{"compound": "La1 O2", "space_group": "Pa-3", "method": "DFT (PBE)", "formation energy from the elements [eV/atom]": -2.50}
{"compound": "Sr2Cu2O5", "space_group": "Pmma", "method": "r2SCAN meta-GGA", "formation energy from the elements [eV/atom]": -1.75}
{"compound": "indium hydroxide", "space_group": "P31m", "method": "r²SCAN+rVV10", "formation energy from the elements [eV/atom]": -1.34, "experiment": "In(OH)3 (Im-3): formation enthalpy -1.33 eV/atom (298 K)"}
{"compound": "Ac3FeSb6", "space_group": "C222", "method": "r2SCAN meta-GGA", "formation energy from the elements [eV/atom]": -0.85}
{"compound": "Ba2 Bi1 Eu1 O6", "space_group": "R-3", "method": "r2SCAN meta-GGA", "formation energy from the elements [eV/atom]": -2.48}
{"compound": "LiCaN", "space_group": "Pnma", "method": "DFT (PBE)", "formation energy from the elements [eV/atom]": -0.65, "experiment": "formation enthalpy -217 kJ/mol (powder, high-temperature oxide melt drop solution calorimetry)"}
{"compound": "Ba1 Ca2 Mg1 O8 Si2", "space_group": "P-3", "method": "r2SCAN meta-GGA", "formation energy from the elements [eV/atom]": -3.27}
{"compound": "Au1 Cs3 O2", "space_group": "Ibam", "method": "r²SCAN+rVV10", "formation energy from the elements [eV/atom]": -1.07}
{"compound": "Ba1 Co4 La1 P4", "space_group": "P4/mmm", "method": "r2SCAN meta-GGA", "formation energy from the elements [eV/atom]": -0.93}
{"compound": "B2 Ni1 Sc1", "space_group": "Pnma", "method": "r2SCAN meta-GGA", "formation energy from the elements [eV/atom]": -0.66}
{"compound": "I4 Na1 Rb5", "space_group": "I4/m", "method": "r²SCAN+rVV10", "formation energy from the elements [eV/atom]": -1.29}
{"compound": "AuCu3-type LaPb3", "method": "r2SCAN meta-GGA", "formation energy from the elements [eV/atom]": -0.55, "experiment": "formation enthalpy -206 kJ/mol, or -0.533 eV/atom (AuCu3 type, 298 K, calorimetry)"}
{"compound": "ZnSi(OH)6", "space_group": "Pc", "method": "r²SCAN+rVV10", "formation energy from the elements [eV/atom]": -1.57}
{"compound": "Dy1 Pt2 Si1", "space_group": "Pnma", "method": "r2SCAN meta-GGA", "formation energy from the elements [eV/atom]": -1.26}
{"compound": "Os3 Si1 V4", "space_group": "Im-3m", "system": "no spin", "method": "r2SCAN meta-GGA", "formation energy from the elements [eV/atom]": -0.23}
{"compound": "Be1 Ca1 F1 N1", "space_group": "I2_12_12_1", "method": "r²SCANh", "formation energy from the elements [eV/atom]": -1.99}
{"compound": "Br3 Cs1 Mo1", "space_group": "C2/c", "method": "r²SCAN+U+rVV10", "formation energy from the elements [eV/atom]": -1.26}
{"compound": "Cs1 Rb2 Ta1 Te5", "space_group": "P1", "method": "r²SCAN+rVV10", "formation energy from the elements [eV/atom]": -0.86}
{"compound": "TeF4", "space_group": "I41/amd", "method": "r²SCAN+rVV10", "formation energy from the elements [eV/atom]": -2.05, "experiment": "TeF4 (P212121): formation enthalpy -1032.2 kJ/mol (298 K)"}
{"compound": "manganese carbodiimide", "space_group": "R-3m", "method": "r²SCAN+rVV10", "formation energy from the elements [eV/atom]": -0.34}
{"compound": "Bi4 Nd3 Pt3", "space_group": "R3m", "method": "r2SCAN meta-GGA", "formation energy from the elements [eV/atom]": -0.86}
{"compound": "Li1 Si1 Th1", "space_group": "I4/mmm", "method": "r2SCAN meta-GGA", "formation energy from the elements [eV/atom]": -0.46}
{"compound": "Fe3 Ge2 Mn1 O8", "space_group": "R3m", "method": "r2SCAN meta-GGA", "formation energy from the elements [eV/atom]": -1.64}
{"compound": "barium zirconate", "space_group": "P6_3/mmc", "method": "r2SCAN meta-GGA", "formation energy from the elements [eV/atom]": -3.53, "experiment": "BaZrO3 (Pm-3m): formation enthalpy -1779.5 kJ/mol (298 K)"}
{"compound": "phosphorus trifluoride", "space_group": "P2_13", "method": "r²SCAN+D4", "formation energy from the elements [eV/atom]": -2.48}
{"compound": "Ac1 Mo1 O3", "space_group": "Pnma", "method": "r²SCAN+U", "formation energy from the elements [eV/atom]": -2.94}
{"compound": "Br1 Cl2 La2", "space_group": "C2/m", "method": "HSEsol", "formation energy from the elements [eV/atom]": -2.03}
{"compound": "Ba3Ni3O8", "space_group": "P-3m1", "method": "r²SCAN+U", "formation energy from the elements [eV/atom]": -1.75}
{"compound": "Au1 Mn2", "space_group": "P6_222", "method": "DFT (PBE)", "formation energy from the elements [eV/atom]": 0.07}
{"compound": "Li1 Mn1 N2", "space_group": "Pna2_1", "method": "r2SCAN meta-GGA", "formation energy from the elements [eV/atom]": -0.41}
{"compound": "Br3 Cl6 Cr2 Cs3", "space_group": "R3m", "method": "DFT (PBE)", "formation energy from the elements [eV/atom]": -1.49}
{"compound": "Cu1 Na1 Te2 Zn1", "space_group": "I-4m2", "method": "r2SCAN meta-GGA", "formation energy from the elements [eV/atom]": -0.50}